DFT results

- LaZnAsO in R-3m: SevenNet-0 (machine-learned potential) volume per atom 20 Å3/atom
- CdP4 in P21/c: r2SCAN volume per atom 21 Å3/atom; vs measured: volume 20.67 Å³/atom (diffraction)
- Zr2PdGe in P4/mmm: PBEsol volume per atom 18 Å3/atom
- Pt3STeSe4 in P1: rVV10 volume per atom 22 Å3/atom
- InAl2As3 in Pmn2_1: LDA volume per atom 24 Å3/atom
- Pd6In3Hf2Ga in Cmmm: r2SCAN volume per atom 17 Å3/atom
- K2CdSnBr6 in R3: PBEsol volume per atom 34 Å3/atom
- NbRu3 in R-3m: r2SCAN-L volume per atom 15 Å3/atom
- La2Rh3Ge in R-3m, -4.5% equibiaxial strain in (0001): vdW-DF3-opt2 volume per atom 18 Å3/atom
- tetragonal scheelite bismuth orthovanadate: r2SCAN volume per atom 13 Å3/atom; vs measured: BiVO4 (Pbcn): volume 13.46 Å³/atom (diffraction)
- Ca3SnSe4 in P4/mmm: CHGNet 0.3.0 (machine-learned potential) volume per atom 27 Å3/atom
- TiGeO4 in Pmn2_1: rigid-ion Morse (force field) volume per atom 10 Å3/atom
- magnesium aluminum oxide in Imma: PET-OMAD-S (machine-learned potential) volume per atom 9 Å3/atom; vs measured: MgAl2O4 (Fd-3m): volume 9.87 Å³/atom (diffraction)
- Ga5AlAs6 in C222: PBEsol volume per atom 23 Å3/atom
- K2NaAs in F-43m: LDA volume per atom 26 Å3/atom
- ordered Ga0.25Al0.75As in P3m1: PBEsol volume per atom 23 Å3/atom